{"compound": "Al2Ga2GeO8", "space_group": "C2/m, monoclinic", "system": "[010] axis strained uniaxially by -0.5%", "method": "GGA-PBEsol", "maximum distance from Ge to its first-shell neighbors [angstrom]": 1.940, "mean transverse normal strain [%]": 0.147}
{"compound": "AlFeLa2O6", "space_group": "R-3, rhombohedral", "system": "[1-100] axis strained uniaxially by +2.4%", "method": "GGA-PBEsol", "remark": "doubtful: the cells may be in different spin or electronic states, so their differences needn't come from the stated change", "magnetic moment per atom [Bohr magnetons per atom]": 0.50}
{"compound": "Na3O4V", "space_group": "I-42m, tetragonal", "method": "GGA-PBE", "remark": "without LO-TO splitting", "highest-frequency Γ mode without LO–TO splitting [cm^-1]": 803}
{"compound": "AsIn6P5", "space_group": "C222, orthorhombic", "system": "(001) biaxial strain, ε = -2.4%", "method": "GGA-PBE", "lattice parameter along the a axis [angstrom]": 5.852, "unit cell dimension b [angstrom]": 17.55, "c-axis length [angstrom]": 6.146, "mass density [g/cc]": 4.833, "average nearest-neighbor distance [angstrom]": 2.569, "d_min(In–first shell) [angstrom]": 2.562}
{"compound": "NbSi4TiW2", "space_group": "Pmm2, orthorhombic", "system": "[100] axis strained uniaxially by +2.4%", "method": "GGA-PBE", "maximum distance from Si to its first-shell neighbors [angstrom]": 3.089, "mean transverse normal strain [%]": -0.744}
{"compound": "CdMgO3Zn", "space_group": "P3m1, trigonal", "method": "GGA-PBE", "computed bandgap [eV]": 0.57}
{"compound": "SnSi2", "space_group": "Fm-3m", "method": "DFT-LDA", "DOS near E_F (about ±0.2 eV) [states/eV per atom]": 0.619, "⟨v_F⟩ [10⁵ m/s]": 10.29}
{"compound": "SnO2", "space_group": "P63mc", "system": "+1.5% biaxial strain in the (0001) plane", "method": "GW (G₀W₀@PBE)", "computed bandgap [eV]": 2.32, "measured": "unstrained SnO2 (P42/mnm): band gap = 3.59 eV"}
{"compound": "N3Nb2Zr2", "space_group": "I4/mmm, tetragonal", "system": "[110] axis strained uniaxially by +1.2%", "method": "DFT-LDA", "computed bandgap [eV]": 0.00}
{"compound": "AlInN3Sc", "space_group": "P3m1, trigonal", "system": "(0001) biaxial strain, ε = -1%", "method": "WC", "ΔE vs. the undeformed cell [meV per atom]": 3.547, "mean in-plane stress (negative in compression) [GPa]": -5.118}
{"compound": "InAlPSb", "space_group": "Pmm2", "method": "revTPSS", "DOS near E_F (about ±0.2 eV) [states/eV per atom]": 0.362, "⟨v_F⟩ [10⁵ m/s]": 9.483}
{"compound": "hexagonal La2O3", "system": "+2% uniaxial deformation along [0001], cell otherwise fixed", "method": "HSE06@PBE", "computed minimum direct band gap [eV]": 5.918, "measured": "La2O3 (C-form, Ia-3): optical gap = 5.6 eV (film, onset of strong absorption, UV absorption edge)"}
{"compound": "ordered W0.75Mo0.25Se2", "space_group": "Cmcm, orthorhombic", "method": "PET-OMat-S (machine-learned potential)", "remark": "doubtful: it includes the strain energy of another functional's geometry", "total-energy difference E − E(ordered Pmm2) [meV per atom]": 0.196}
{"compound": "Bi2Sr2Zn", "space_group": "Ibam, orthorhombic", "method": "GGA-PBE", "mass density [g/cc]": 6.369, "average nearest-neighbor distance [angstrom]": 3.030, "lattice parameter along the a axis [angstrom]": 7.083, "unit cell dimension b [angstrom]": 13.92, "c-axis length [angstrom]": 6.964, "Sr-site bond length averaged over the 8 nearest neighbours [angstrom]": 3.467}
{"compound": "MoSn2", "space_group": "P6_222, hexagonal", "method": "r²SCAN", "bulk elastic modulus [GPa]": 136}
{"compound": "BaI3K", "space_group": "Pnma, orthorhombic", "method": "WC", "formation enthalpy [eV atom⁻¹]": -1.98}
{"compound": "I3Si", "space_group": "C2/m, monoclinic", "system": "same cell size and shape as SiBr3", "method": "DFT-LDA", "remark": "without LO-TO splitting", "highest-frequency Γ mode without LO–TO splitting [cm^-1]": 528}
{"compound": "AuHgPbSb2", "space_group": "Cm, monoclinic", "method": "PET-MAD-S 1.6 (machine-learned potential)", "formation enthalpy [eV atom⁻¹]": 0.05}
{"compound": "BrPRu2S2", "space_group": "P2_1, monoclinic", "system": "ε_biax = +2.25% in the (001) plane, all other strains zero", "method": "r2SCAN+SOC", "remark": "doubtful: the average over energy may be far from the value at the Fermi level itself, and can even change the other way", "DOS near E_F (about ±0.4 eV) [states/eV per atom]": 0.188}
{"compound": "wurtzite Si0.5Ge0.5", "method": "GFN1-xTB (tight binding)", "modulus of rigidity (Hill average) [GPa]": 37.86, "E_VRH [GPa]": 97.34, "relative energy E_rel (reference: P-6m2 structure) [meV per atom]": 9.73, "polycrystalline Poisson's ratio ν (Hill average)": 0.285, "theoretical Vickers hardness (H_v, empirical model) [GPa]": 5.717}
{"compound": "IrRu3", "space_group": "Pmm2, orthorhombic", "system": "ε_biax = +4.5% in the (001) plane, all other strains zero", "method": "GGA-PBE", "average nearest-neighbor distance [angstrom]": 2.756, "d_min(Ir–first shell) [angstrom]": 2.760, "maximum distance from Ir to its first-shell neighbors [angstrom]": 2.851}
{"compound": "AsGaInP", "space_group": "R3m, rhombohedral", "method": "DFT-LDA", "remark": "without LO-TO splitting", "highest-frequency Γ mode without LO–TO splitting [cm^-1]": 322}
{"compound": "S3SeSnTi", "space_group": "P3m1, trigonal", "method": "PBE+D3(BJ)", "DOS near E_F (about ±0.2 eV) [states/eV per atom]": 0.337}
{"compound": "Nb4SSe4Te3", "system": "free-standing 2D crystal", "method": "r²SCAN", "remark": "doubtful", "E_vac − E_F [eV]": 5.03}